Computed values

tetragonal ordered Cd0.8Zn0.2S (I-4m2), -2.4% biaxial strain in the (001) plane | DFT (r2SCAN) | lattice parameter a 3.974 Å | unit-cell edge length c 30.12 Å | ρ_calc 4.714 g/cm3 | average nearest-neighbor distance ⟨dNN⟩ 2.477 Å | shortest bond length from S to its first coordination sphere 2.357 Å | longest S–X distance (X = first-shell neighbor) 2.532 Å
CsRbK2Ca4Sb4 (I4mm) | hybrid DFT (HSE06) | lattice parameter a 7.618 Å | unit-cell edge length c 17.00 Å | ρ_calc 3.178 g/cm3 | average nearest-neighbor distance ⟨dNN⟩ 3.347 Å
rhombohedral Rb3TeO3F3 (R3) | r²SCAN+D3(BJ) | computed electronic band gap 3.44 eV
hexagonal Mn3Se4 (P63/m), no spin | MS0 | D(E) averaged from about 0.4 eV below to about 0.4 eV above EF 0.513 states/eV per atom
hexagonal MnAl2Sn (P63/mmc) | DFT (PBEsol) | average volume per atom 16.1 Å³ per atom
rhombohedral Cu2InGaO4 (R-3m) | hybrid DFT (HSE06) | electron effective mass 0.48 m0
monoclinic Pb5ZnSe6 (C2/m), +2% uniaxial strain along [001] | evGW0@PBEsol | computed electronic band gap 0.79 eV
orthorhombic Ag3AsS4 (Pmn21), at 2 GPa | SCAN+rVV10 | computed minimum direct energy gap 0.864 eV
orthorhombic Mn3Cu2Zn3 (Immm) | SevenNet-l3i5 (machine-learned potential) | G_VRH 41.84 GPa | E_VRH 111.8 GPa | isotropic Poisson ratio (VRH) 0.336 | longitudinal sound velocity vl (polycrystalline) 4.686 km s⁻¹ | transverse sound velocity vt of the polycrystalline aggregate 2.327 km s⁻¹ | Debye temperature from elastic constants 329.7 K
trigonal HfTi2Se6 (P-31m), P-31m order with 33% unlike pairs | rev-vdW-DF2 | ΔHf -1.20 eV/atom
tetragonal CClAs (I4mm), at 1.5 GPa | r²SCAN+D3(BJ) | average volume per atom 27.6 Å³ per atom
C5OsSe5 (C2/c) | rVV10 | ΔHf 0.94 eV/atom
orthorhombic Ru4Co2PdNi (Amm2) | DFT (PBEsol) | magnetic moment 0.38 μB/atom
monoclinic C4HN5 (P21/c), +1.5% uniaxial strain along [100], other dimensions held | GW (G0W0@PBEsol) | computed minimum direct energy gap 6.692 eV
orthorhombic Ti2Ru3IrCo2 (Pmm2) | SevenNet-0 (machine-learned potential) (remark: doubtful: it relaxed to a cell whose proportions differ from the given one's by over 8%) | G_VRH 31.74 GPa | E_VRH 90.72 GPa | isotropic Poisson ratio (VRH) 0.429 | longitudinal sound velocity vl (polycrystalline) 4.840 km s⁻¹ | transverse sound velocity vt of the polycrystalline aggregate 1.706 km s⁻¹ | Debye temperature from elastic constants 242.5 K
AlB2-type TaB2 | DFT (PBEsol) | D(E) averaged from about 0.2 eV below to about 0.2 eV above EF 0.323 states/eV per atom | average Fermi velocity 8.904 10⁵ m/s | G_VRH 210.4 GPa | E_VRH 517.7 GPa | elastic stiffness c11 620.5 GPa | elastic stiffness c12 159.8 GPa; vs observed: shear modulus 228 GPa (powder), Young's modulus 551 GPa (powder)
monoclinic Rb4ZnCdSiSn (Cm) | DFT (r2SCAN) | ΔHf -0.16 eV/atom
CrMnSe4 (C2/m) | SOGGA | magnetic moment 0.87 μB/atom
trigonal Ta3WTi2C6 (P-3m1), +1% uniaxial strain along [11-20] | DFT (r2SCAN) | average strain perpendicular to the loading direction -0.233 %
trigonal Pb5SnS5Te (P3m1) | r²SCAN+rVV10 | average volume per atom 28.2 Å³ per atom
monoclinic CaOF (C2/m) | hybrid DFT (HSE06) (remark: doubtful) | directionally averaged hole effective mass (harmonic mean) 6.808 m0
tetragonal HfTi2Zn3 (P4/mmm) | DFT (r2SCAN) | G_VRH 53.77 GPa | E_VRH 141.0 GPa | elastic stiffness c11 151.4 GPa | elastic stiffness c12 109.4 GPa | elastic stiffness c13 110.9 GPa | elastic stiffness c33 153.1 GPa
orthorhombic TlScO2 (Ima2) | hybrid DFT (HSE06) | average volume per atom 18.3 Å³ per atom
Y6As2Sb3Bi (C2/m), -1.5% biaxial strain in the (001) plane, other dimensions held | DFT (r2SCAN) | average nearest-neighbor distance ⟨dNN⟩ 2.950 Å | shortest bond length from As to its first coordination sphere 2.897 Å | longest As–X distance (X = first-shell neighbor) 2.961 Å
tetragonal CdGa2SiAs4 (I-42m) | DFT (PBEsol) | bulk modulus K 69 GPa
C12H16CdN2S8 (C2/m) | rVV10 | average volume per atom 13.7 Å³ per atom
trigonal CMn2 (P-3m1) | hybrid DFT (HSE06) | computed electronic band gap 0.00 eV
orthorhombic HgGeSe (Pmn21) | DFT (PBEsol) | longest Ge–X distance (X = first-shell neighbor) 2.977 Å
Li3NbO4 (I-42m) | DFT (r2SCAN) | ΔHf -2.58 eV/atom
orthorhombic LiCuZnHfS4 (P222) | DFT (r2SCAN) | directionally averaged hole effective mass (harmonic mean) 1.451 m0
hexagonal Fe6AlGaB (P-6), no spin | DFT (PBEsol) | average volume per atom 10.3 Å³ per atom
triclinic C6H12O6Re2S2 (P-1), at 8 GPa | vdW-DF-cx (remark: doubtful: the cell isn't fully relaxed) | average volume per atom 8.3 Å³ per atom; vs observed: C6H12O6Re2S2 (P-1) at ambient pressure: volume 11.32 Å³/atom (173 K, diffraction)